Calculated properties

Q: What does r²SCAN+U+rVV10 give for Ni5Mo9O32 (P2, No. 3)?
A: The largest atomic magnetic moment is 1.68 μB, the saturation magnetization is 0.00 T and the energy by which FM order is favored over the best competing order is -5 meV per magnetic atom.

Q: What does r²SCAN+rVV10 give for EuAg12Cd11Ga12Te36 (Cm) (remark: the magnetic order is undecided)?
A: The largest atomic magnetic moment is 6.85 μB, the saturation magnetization is 0.04 T and the energy by which FM order is favored over the best competing order is 0.0 meV per magnetic atom.

Task: estimate the r2SCAN result for MoFe6As4 (I4mm, No. 107).
Answer: largest atomic magnetic moment 2.64 μB, saturation magnetization 0.00 T, abs((N_↑ − N_↓)/(N_↑ + N_↓)) at EF 0.00 % and energy by which FM order is favored over the best competing order -57 meV per magnetic atom

Task: estimate the r²SCAN+rVV10 result for AgVP2Se6 (P1, No. 1).
Answer: largest atomic magnetic moment 1.84 μB and saturation magnetization 0.10 T
Experimentally, AgVP2Se6 (C2) has a saturation moment per atom of 0.15 μB (isothermal magnetization).